Computed values

At the r2SCAN level, Hf replacing Ti in ordered Zr0.5Ti0.5Si2 (space group No. 38) (site fraction 1/5) shows an a-axis length of 3.619 Å, a b-axis length of 3.621 Å, a c-axis length of 14.37 Å, a ⟨d⟩ from the doped site to its 10 NNs of 2.736 Å and a change in average atomic volume of 1.367 %.

At the PBEsol level, C substituting for N (site 3 of 3) in Y2ScIn3N6 (space group C2) (5.56% C) shows an a-axis length of 5.799 Å, a b-axis length of 9.886 Å, a c-axis length of 5.799 Å, a ⟨d⟩ from the doped site to its 6 NNs of 2.370 Å and a change in average atomic volume of 0.548 %.

According to PBEsol, a (001)-oriented slab of indium (approximately 11 Å thick) has an a-axis length of 3.360 Å, an average distance from each atom to its closest neighbor of 3.293 Å and a thickness t measured between outermost atomic centres of 9.176 Å.

At the PBEsol level, zincblende manganese mononitride (space group No. 216) shows an a-axis length of 4.206 Å.

At the PBEsol level, 4H-Ge (space group P63/mmc) shows an a-axis length of 4.017 Å and a c-axis length of 13.16 Å. As measured, it has a = 3.99, c = 13.107 Å (4-layer polytype, powder X-ray diffraction refinement).

According to LDA, AlN2Nb (space group No. 166) has an a-axis length of 2.873 Å, a c-axis length of 15.50 Å, a density of 6.647 g cm⁻³, an average distance from each atom to its closest neighbor of 2.055 Å and a minimum atomic pair distance r_min of 2.003 Å.

At the PBEsol level, AuBe5-type Ni5Zr (space group No. 216) shows an a-axis length of 6.606 Å. In experiments on it, a = 6.71 Å (powder X-ray diffraction).

According to PBEsol, In replacing Zn in ordered Mg0.75Zn0.25S (space group No. 187) (site fraction 1/4) has an a-axis length of 4.258 Å, a c-axis length of 10.65 Å, a ⟨d⟩ from the doped site to its 5 NNs of 2.663 Å and a change in average atomic volume of 2.462 %.

At the rev-vdW-DF2 level, TaTe4Zr (space group No. 164) shows an a-axis length of 3.798 Å and a c-axis length of 13.48 Å.

At the PBEsol level, Cd replacing Al in ordered In0.75Al0.25P (space group No. 111) (-2.4% biaxial strain in the (001) plane, 1/4 doping) shows an a-axis length of 5.655 Å, a c-axis length of 5.947 Å, a ⟨d⟩ from the doped site to its 4 NNs of 2.511 Å and a change in average atomic volume of 0.876 %.

According to PBEsol, PtNiGe2 (space group P21/m) has an a-axis length of 5.440 Å, a b-axis length of 3.599 Å, a c-axis length of 6.004 Å, a density of 11.27 g cm⁻³, an average distance from each atom to its closest neighbor of 2.390 Å and a cell angle beta (conventional cell) of 90.09 degrees.

At the PBEsol level, HfSnS2Se2 (space group Cm) shows an a-axis length of 12.82 Å, a b-axis length of 7.473 Å, a c-axis length of 7.332 Å and a cell angle beta (conventional cell) of 123.8 degrees.

According to r2SCAN+D3(BJ), P replacing S in MoS2Se2Ta (space group No. 187) (site fraction 1/8) has an a-axis length of 3.320 Å, a c-axis length of 12.54 Å, a ⟨d⟩ from the doped site to its 3 NNs of 2.446 Å and a change in average atomic volume of 0.141 %.

According to PBE+D3(BJ), HfSe8Sn3 (space group No. 10) has an a-axis length of 6.032 Å, a b-axis length of 3.803 Å, a c-axis length of 13.29 Å, a density of 6.355 g cm⁻³, an average distance from each atom to its closest neighbor of 2.705 Å and a cell angle beta (conventional cell) of 91.10 degrees.

At the PBE+D3(BJ) level, I replacing S (site 1 of 3) in ordered ZrS1.5Te0.5 (space group No. 156) (biaxially strained by +3% in the ordered crystal's own (0001) plane, 1 out of 12) shows an a-axis length of 3.702 Å, a c-axis length of 12.62 Å, a ⟨d⟩ from the doped site to its 3 NNs of 3.039 Å and a change in average atomic volume of 4.208 %.

At the PBE level, ordered Hg0.5Zn0.5S (space group No. 156) shows an a-axis length of 4.023 Å and a c-axis length of 20.08 Å.